Computed values

1. ZrSiC2 (#160): PBE m_h* (harmonic average over directions) 0.771 mₑ
2. InN (P63/mmc): rev-vdW-DF2 cell volume per atom 13.5 Å³/atom; vs experiment: InN (P63mc): volume = 15.39 Å³/atom (diffraction)
3. Al2GaIn3N6 (#156), ε_biax = +0.5% in the (10-10) plane: PET-OMat-S (machine-learned potential) elastic strain energy 0.610 meV/atom, direction-averaged in-plane stress σ_ip (positive for tension) 1.427 GPa
4. ordered PbHgSe0.5Te1.5 (#8): PBE unit-cell edge length a 16.09 angstrom, b 4.585 angstrom, c-axis lattice parameter 7.944 angstrom, ρ_calc 7.338 g/cm³, nearest-neighbor distance averaged over all atoms 2.847 angstrom, conventional unit cell angle β 99.34 deg
5. pyrite-type RuTe2: optB88-vdW (remark: without LO-TO splitting) highest Γ-point phonon frequency 220 cm^-1; vs experiment: highest zone-centre phonon = 247 cm⁻¹ (single crystal, 80 K, far-infrared reflectance peak)
6. chalcopyrite ZnGeAs2, ε_biax = +4.5% in the (001) plane: SevenNet-l3i5 (machine-learned potential) cell volume per atom 24.3 Å³/atom; vs experiment: unstrained ZnGeAs2 (I-42d): volume = 22.40 Å³/atom (diffraction)
7. ordered Sn0.125Si0.375Ge0.5 (#38), at p = 2 GPa: PBE longest center-to-vertex distance in the Ge coordination polyhedron 2.587 angstrom, volumetric strain -2.922 %
8. ordered Mg0.5Zn0.5O (#187), -0.8% [0001] uniaxial strain: revPBE+D3(BJ) (remark: without LO-TO splitting) highest Γ-point phonon frequency 526 cm^-1
9. zinc-blende Si0.5Ge0.5 (#216): LDA unit-cell edge length a 5.496 angstrom, ρ_calc 4.030 g/cm³, nearest-neighbor distance averaged over all atoms 2.380 angstrom, shortest Si–neighbor distance in the first coordination shell 2.380 angstrom, longest center-to-vertex distance in the Si coordination polyhedron 2.380 angstrom
10. CoB (#62): rev-vdW-DF2 calculated VBM–CBM gap 0.00 eV; vs experiment: band gap = 0 eV (a metal, no gap)
11. SnSSe, sheet, +1.2% uniaxial strain along a shortest lattice vector: GLLB-SC m_h* (harmonic average over directions) 0.467 mₑ
12. TaWN2 (#156): SCAN (remark: doubtful: it includes the strain energy of another functional's geometry) heat of formation -0.40 eV atom⁻¹
13. YFeAsS (#129), ↑↓↑↓ spin stacking of (100) planes: WC DOS within ~0.4 eV of E_F 0.736 states/eV per atom, highest spin magnetic moment among all atomic sites 1.916 μ_B
14. Cu6GaBi (Pmm2): r2SCAN heat of formation 0.09 eV atom⁻¹
15. WNb6C2N5 (#156): PW91 DOS within ~0.4 eV of E_F 0.290 states/eV per atom
16. W3NbCN3 (#8): MACE-MPA-0 (machine-learned potential) Voigt–Reuss–Hill shear modulus 148.5 GPa, isotropic Young's modulus in the Voigt–Reuss–Hill (VRH) scheme 393.7 GPa
17. TaSnTiS6 (#156), ε_biax = -1% in the (0001) plane: r2SCAN DOS within ~0.2 eV of E_F 0.254 states/eV per atom
18. MnSe (#225): PBE (remark: not the ground state) net magnetization 2.34 μB per atom
19. 2H-SiC, ε_biax = -0.75% in the (0001) plane: Vashishta (force field) (remark: without LO-TO splitting) highest Γ-point phonon frequency 1018 cm^-1; vs experiment: unstrained SiC (3-layer polytype, F-43m): highest zone-centre phonon = 795 cm⁻¹ (Raman)
20. MgSn3O4 (#160): PBE0 calculated smallest direct gap 2.846 eV
21. InSb3S6 (#160): PBE+D3(BJ) CBM effective mass 0.23 mₑ
22. Co3PtGe2Si2 (#6): rev-vdW-DF2 calculated VBM–CBM gap 0.00 eV
23. IrRuNa4O6 (#5), +1% [100] uniaxial strain: HSE06@PBE net magnetization 0.25 μB per atom
24. V4NbGd (#164): PBE+U unit-cell edge length a 5.163 angstrom, c-axis lattice parameter 8.812 angstrom
25. NbCrCN (#160): optB88-vdW DOS within ~0.2 eV of E_F 0.383 states/eV per atom, Fermi velocity averaged over the Fermi surface 3.517 10⁵ m/s, DOS spin polarization near E_F 1.28 %, highest spin magnetic moment among all atomic sites 1.956 μ_B
26. Hf2TiSe3Te3, sheet, +0.5% biaxial strain in its plane: PBE DOS within ~0.2 eV of E_F 0.239 states/eV per atom, elastic strain energy 0.315 meV/atom, average in-plane stress (tensile positive) 0.303 N/m
27. ordered Sn0.125Si0.875 (#215), +1% [110] uniaxial strain: r2SCAN (remark: without LO-TO splitting) highest Γ-point phonon frequency 486 cm^-1
28. ordered Y3Sc0.5In0.5N4 (#12): PET-MAD-S 1.6 (machine-learned potential) lowest ω_opt(Γ) (< 0 if imaginary) 91.37 cm^-1
29. ordered Ni2Ge0.25Si0.75 (#6), -1.2% [001] uniaxial strain: PET-OMAD-S (machine-learned potential) elastic strain energy 1.160 meV/atom, axial stress under uniaxial loading (tensile positive) -2.860 GPa
30. MnTe2 (Pa-3), +3% biaxial strain in the (110) plane: rev-vdW-DF2 DOS within ~0.4 eV of E_F 0.776 states/eV per atom, DOS spin polarization near E_F -23.60 %, highest spin magnetic moment among all atomic sites 3.506 μ_B; vs experiment: unstrained MnTe2 (pyrite, Pa-3): ordered moment = 5 μB (for Mn)
31. dolomite-type MgCdC2O6 (R-3), +5.4% shear strain between [1-100] and [0001]: PBE (remark: without LO-TO splitting) highest Γ-point phonon frequency 1404 cm^-1
32. CdMg2ZnO4 (Amm2), -1.2% biaxial strain in the (001) plane: PBEsol elastic strain energy 2.247 meV/atom, direction-averaged in-plane stress σ_ip (positive for tension) -2.154 GPa